Computed values

GFN1-xTB (tight binding) run on Ge3Si5 (Amm2, #38), under uniaxial strain of -2.4% in the [010] direction, other dimensions fixed (remark: without LO-TO splitting) finished: highest zone-center phonon = 450 cm⁻¹
MACE-MPA-0 (machine-learned potential) run on ZrHfO4 (I-4m2) finished: bulk modulus = 160 GPa
PBE run on TiZr2HfO8 (Pm, #6), +3.6% strain applied along the [100] axis finished: computed band gap = 3.18 eV
PW91 run on NbAs (I41md, #109), (110) biaxial strain, ε = -2% finished: volume = 17.2 Å³ per atom; vs experiment: unstrained NbAs (I41md): volume 17.39 Å³/atom (diffraction)
PBEsol0 run on GaAl2N3 (I4/mmm, #139) finished: computed band gap = 4.64 eV; vs experiment: GaAl2N3 (alloy, P63mc): band gap 4.87 eV (film, optical transmittance and reflectance)
HSE06@PBE run on MgZnSe2 (P3m1) finished: computed smallest direct gap = 2.475 eV
PBEsol run on Ba2TiRuO6 (Pmm2) finished: volume = 12.6 Å³ per atom
TPSS run on TaAgP2 (R-3m, #166) (remark: doubtful: it includes the strain energy of another functional's geometry) finished: formation energy = -0.12 eV per atom
PBE+U run on Ba3RhFeO6 (R-3c) finished: largest spin moment on one atom = 4.210 μB
revPBE run on Ni2PtFe3 (C2/m, #12), (001) biaxial strain, ε = +2% finished: density of states within about 0.2 eV of the Fermi level = 0.626 states/eV per atom, spin polarisation near the Fermi level = -50.50 %, largest spin moment on one atom = 2.853 μB
HSE06@PBE run on GeSiO4 (P63mc, #186) finished: computed band gap = 5.95 eV
PBEsol run on Ga6Se7 (P21/m, #11) finished: density = 5.870 g/cm³, mean distance to the nearest neighbour = 2.538 Å, lattice constant a = 8.781 Å, lattice constant b = 3.826 Å, lattice constant c = 16.60 Å, β of the conventional cell = 99.81 °
PBE0@PBE run on SnZrBa2O6 (Fm-3m, #225) finished: computed smallest direct gap = 6.870 eV; vs experiment: BaZr0.5Sn0.5O3 (alloy, Pm-3m): band gap 4.2 eV (UV-vis diffuse reflectance at room temperature)
r2SCAN run on In3GaS4, sheet, +1% biaxial strain in its plane finished: electron effective mass = 0.26 electron masses
r2SCAN run on NiCo2RuSi8 (Pmmm, #47) finished: density of states within about 0.4 eV of the Fermi level = 0.309 states/eV per atom
rev-vdW-DF2 run on ScCsCl4 (P42/nmc, #137), (001) biaxial strain, ε = +1% (remark: doubtful) finished: electron effective mass = 3.85 electron masses